Calculations on a V_O^{0} center (site 1 of 3) in dilithium manganese silicate (Pmn21) (supercell of 32 atoms) with DD-RSH-CAM yield a theoretical widest gap near the Fermi level of 5.490 eV, a theoretical gap between filled and empty levels of 5.490 eV, a net spin moment of the cell of 20 μB and a largest spin moment on one atom of 4.664 μB. Calculations on a P_Te center (site 1 of 5) in Cd6STe5 (P3m1) (1 in every 15 substituted) with DFT-HSE06 (remark: doubtful) yield a theoretical widest gap near the Fermi level of 1.080 eV. Calculations on magnesium cadmium zinc oxide (MgCd3Zn2O6) (R3) with PBEsol+D3(BJ) yield a theoretical widest gap near the Fermi level of 0.285 eV and a theoretical gap between filled and empty levels of 0.285 eV. Calculations on a neutral Ga-on-In antisite (site 2 of 5) in In5Ga3P4As4 (Cm) (32-atom cell) with DFT-r2SCAN yield a theoretical widest gap near the Fermi level of 0.647 eV and a theoretical gap between filled and empty levels of 0.647 eV. In the lab, Ba2In2O5 (Ima2) shows an optical gap of 2.94 eV (at an unstated temperature, by diffuse reflectance spectroscopy, on a polycrystal). Calculations on a V_In^{0} center in barium indium oxide (C2/c) (supercell of 36 atoms) with r2SCANh yield a theoretical widest gap near the Fermi level of 1.376 eV, a theoretical gap between filled and empty levels of 1.376 eV, a net spin moment of the cell of 3 μB and a largest spin moment on one atom of 0.763 μB. With DFT-r2SCAN, we obtain for a V_Os^{0} center in Mg-Nb-Os-Ga compound MgNbOsGa (F-43m) (supercell of 32 atoms) a theoretical widest gap near the Fermi level of 0.249 eV and a theoretical gap between filled and empty levels of 0.000 eV. In experiments on CuCNS (R3m), the optical gap is 3.6 eV (β, p-type, absorption edge at 345 nm, diffuse reflectance). With DFT-r2SCAN, we obtain for 3R β-CuCNS a theoretical widest gap near the Fermi level of 2.390 eV and a theoretical gap between filled and empty levels of 2.390 eV. Calculations on a neutral Ga vacancy (next to 2 As, 1 P and 1 Sb) in Ga6PAs4Sb (Pm) (24-atom cell) with DFT-HSE06 yield a theoretical widest gap near the Fermi level of 0.531 eV and a theoretical gap between filled and empty levels of 0.000 eV. Calculations on In substituting for Tl (site 1 of 2) in NaLaTl2I6 (R3) (7.14% In) with DFT-HSE06 yield a theoretical widest gap near the Fermi level of 3.708 eV and a theoretical gap between filled and empty levels of 3.708 eV. In experiments on undoped TiS2 (CdI2 type, P-3m1), the band gap is 0.3 eV (single crystal). Calculations on Br substituting for S in 1T-TiS2 (P-3m1) (1 in 18) with mBEEF yield a theoretical widest gap near the Fermi level of 0.514 eV and a theoretical gap between filled and empty levels of 0.000 eV. Calculations on beryllium mercury zinc telluride (BeHg3Zn2Te6) (Cm) with DFT-r2SCAN yield a theoretical widest gap near the Fermi level of 0.634 eV and a theoretical gap between filled and empty levels of 0.634 eV. With DFT-HSE06, we obtain for a Li_P center (site 4 of 5) in beryllium diphosphide (C2/c) (1 in every 32 substituted) a theoretical widest gap near the Fermi level of 1.036 eV and a theoretical gap between filled and empty levels of 1.036 eV. Calculations on a Sb_P^{0} center in B4PAs2Sb (R3m) (supercell of 32 atoms) with GW (G₀W₀@r2SCAN) yield a theoretical widest gap near the Fermi level of 1.128 eV and a theoretical gap between filled and empty levels of 1.128 eV. Calculations on CsHS2O7 (P-1) with DFT-HSE06 yield a theoretical widest gap near the Fermi level of 7.436 eV and a theoretical gap between filled and empty levels of 7.436 eV. With DFT-r2SCAN, we obtain for a Bi_Ge center (site 1 of 2) in Ag4CdGe2S7 (Cc) (1 in every 4 substituted) a theoretical widest gap near the Fermi level of 1.129 eV and a theoretical gap between filled and empty levels of 0.000 eV. Calculations on yttrium lutetium oxide (YLuO3) (R-3) with DFT-HSE06 yield a theoretical widest gap near the Fermi level of 6.021 eV and a theoretical gap between filled and empty levels of 6.021 eV. With r2SCAN+D3(BJ), we obtain for a V_Rb^{0} center in Rb2OsF2Cl4 (C2/m) (supercell of 36 atoms) a theoretical widest gap near the Fermi level of 0.694 eV and a theoretical gap between filled and empty levels of 0.000 eV. With DD-RSH-CAM, we obtain for a V_O^{0} center (6-fold site) in barium lanthanum niobium oxide (Ba2LaNbO6) (I4/m) (supercell of 40 atoms) a theoretical widest gap near the Fermi level of 3.292 eV, a theoretical gap between filled and empty levels of 0.000 eV and a largest spin moment on one atom of 0.175 μB. Experiment gives CdTe (F-43m) a band gap of 1.56 eV (0 K). With mTASK, we obtain for cinnabar cadmium(II) telluride a theoretical widest gap near the Fermi level of 1.277 eV and a theoretical gap between filled and empty levels of 1.277 eV. Calculations on a Lu_Hf center (site 2 of 3) in hafnium titanium sulfide (Hf3TiS8) (P2) (1 in every 6 substituted) with DFT-HSE06 yield a theoretical widest gap near the Fermi level of 1.369 eV and a theoretical gap between filled and empty levels of 0.000 eV. Experimentally, MgZn2O3 (alloy, P63mc) has a band gap of 3.99 eV (film, optical transmission). With DFT-PBEsol, we obtain for a neutral Zn-on-Mg antisite in MgZn2O3 (P-3m1) (48-atom cell) a theoretical widest gap near the Fermi level of 1.492 eV and a theoretical gap between filled and empty levels of 1.492 eV. With r2SCAN+D3(BJ)-ATM, we obtain for a V_Cd^{0} center (site 4 of 4) in Cd4Zn4SSe7 (P3m1) (supercell of 48 atoms) a theoretical widest gap near the Fermi level of 1.013 eV and a theoretical gap between filled and empty levels of 0.000 eV. Measurements on undoped V2O5 (Pmmn) find a band gap of 2.06 eV (powder, diffuse reflectance). With DFT-r2SCAN, we obtain for a Cl_O center (site 1 of 3) in B-divanadium pentoxide (5% Cl doping) a theoretical widest gap near the Fermi level of 1.281 eV and a theoretical gap between filled and empty levels of 0.498 eV. With DFT-r2SCAN, we obtain for NiC4N2H8O4 (C2/m) a theoretical widest gap near the Fermi level of 1.894 eV and a theoretical gap between filled and empty levels of 1.894 eV. Calculations on Al8P7As (Pm) with DFT-HSE06 yield a theoretical widest gap near the Fermi level of 2.082 eV and a theoretical gap between filled and empty levels of 2.082 eV. With DFT-HSE06, we obtain for a neutral N vacancy (2-fold site) in SrN6 (Fddd) (56-atom cell) a theoretical widest gap near the Fermi level of 3.642 eV, a theoretical gap between filled and empty levels of 1.364 eV, a net spin moment of the cell of 1 μB and a largest spin moment on one atom of 0.181 μB. With DFT-HSE06, we obtain for Sn substituting for Bi in BiGaO3 (Pmc21) (1 in 6) (remark: doubtful) a theoretical widest gap near the Fermi level of 1.307 eV. Calculations on strontium calcium manganese selenide (SrCaMnSe3) (Cmcm) with optPBE-vdW (remark: not the ground state) yield a theoretical widest gap near the Fermi level of 0.792 eV and a theoretical gap between filled and empty levels of 0.792 eV. Calculations on a V_Mg^{0} center (site 2 of 3) in magnesium cadmium zinc oxide (Mg3Cd3Zn2O8) (Amm2) (supercell of 32 atoms) with LC-ωPBE (remark: doubtful: the run may have ended in a false, metastable or unconverged electronic or spin state) yield a theoretical widest gap near the Fermi level of 1.763 eV, a theoretical gap between filled and empty levels of 0.000 eV and a largest spin moment on one atom of 0.781 μB. Calculations on a Hg_Te^{0} center (next to 3 Cd and 1 Hg) in Cd4HgS3Te2 (Cm) (supercell of 30 atoms) with mBEEF yield a theoretical widest gap near the Fermi level of 0.905 eV and a theoretical gap between filled and empty levels of 0.905 eV. As measured, GaS (3-layer polytype, R-3m) has a band gap of 2.55 eV (film, room-temperature photoluminescence). Calculations on gallium monosulfide (R-3m) with DFT-HSE06 yield a theoretical widest gap near the Fermi level of 2.415 eV and a theoretical gap between filled and empty levels of 2.415 eV. With DFT-HSE06, we obtain for a V_Al^{0} center (site 2 of 5) in gallium aluminum arsenide (Ga2Al5As7) (Cm) (supercell of 42 atoms) a theoretical widest gap near the Fermi level of 1.612 eV and a theoretical gap between filled and empty levels of 0.000 eV.